Al$_{3}$SbSe$_{4}$ (C2/m), start: r²SCAN by G₀W₀@r2SCAN -> lowest direct E$_{g}$^QP (G0W0 from r2SCAN) 3.00 eV, smallest vertical gap minus band gap by single-shot GW on r2SCAN orbitals 0.45 eV
TlInS$_{2}$ (thallium indium sulfide) (I$\bar{4}$m2), start: r²SCAN by G₀W₀@r2SCAN -> lowest direct E$_{g}$^QP (G0W0 from r2SCAN) 2.75 eV, smallest vertical gap minus band gap by single-shot GW on r2SCAN orbitals 0.32 eV [expt.: TlInS2 (monoclinic layered, C2/c): smallest direct gap = 2.28 eV (300 K, optical measurements)]